With PBEsol+U, we obtain for ordered CsCd₀.₅Zn₀.₅F₃ [Fm-3m, cubic] (remark: without LO-TO splitting) a highest phonon wavenumber at q = 0 (without LO–TO splitting) of 456 1/cm.

Calculations on Al₂BiSbTe₄ [P2/m, monoclinic] (under an applied pressure of 2 GPa) with r2SCAN (remark: without LO-TO splitting) yield a highest phonon wavenumber at q = 0 (without LO–TO splitting) of 256 1/cm.

Calculations on Cd3Zn5S8 [P3m1] with r2SCAN (remark: without LO-TO splitting) yield a highest phonon wavenumber at q = 0 (without LO–TO splitting) of 344 1/cm.

Calculations on LiCuSc₂Se₄ [I-42m, tetragonal] with SevenNet-0 (machine-learned potential) (remark: without LO-TO splitting) yield a highest phonon wavenumber at q = 0 (without LO–TO splitting) of 264 1/cm.

With r2SCAN, we obtain for HfTiMnIr [P4mm, tetragonal] (remark: without LO-TO splitting) a highest phonon wavenumber at q = 0 (without LO–TO splitting) of 336 1/cm.

With PBEsol, we obtain for WAlO4 [P21/c] (remark: without LO-TO splitting) a highest phonon wavenumber at q = 0 (without LO–TO splitting) of 780 1/cm.

Calculations on Sn₃As₂SeS₅ [P1, triclinic] (biaxially strained by +0.5% in the (010) plane) with PBEsol (remark: without LO-TO splitting) yield a highest phonon wavenumber at q = 0 (without LO–TO splitting) of 345 1/cm.

Calculations on magnesium aluminate spinel [Fd-3m, cubic] (under uniaxial strain of +1.6% in the [110] direction) with r2SCAN (remark: without LO-TO splitting) yield a highest phonon wavenumber at q = 0 (without LO–TO splitting) of 769 1/cm. As measured, unstrained MgAl2O4 (cubic spinel, Fd-3m) has a highest zone-centre phonon of 768 cm⁻¹ (single crystal, confocal Raman).

Calculations on Ga₄AlBN₆ [R3, rhombohedral] (under an applied pressure of 8 GPa) with PET-OMAD-S (machine-learned potential) (remark: without LO-TO splitting) yield a highest phonon wavenumber at q = 0 (without LO–TO splitting) of 817 1/cm.

Calculations on ordered Cd₀.₄Mg₀.₆S₀.₄Te₀.₆ [R3m, rhombohedral] (biaxially strained by +2% in the (0001) plane) with AM05 (remark: without LO-TO splitting) yield a highest phonon wavenumber at q = 0 (without LO–TO splitting) of 303 1/cm.

Calculations on BaAl₂Zn₂ [I4/mmm, tetragonal] with r2SCAN (remark: without LO-TO splitting) yield a highest phonon wavenumber at q = 0 (without LO–TO splitting) of 223 1/cm.

Calculations on ZrTi₂GeO₈ [I-4, tetragonal] with PBEsol (remark: without LO-TO splitting) yield a highest phonon wavenumber at q = 0 (without LO–TO splitting) of 761 1/cm.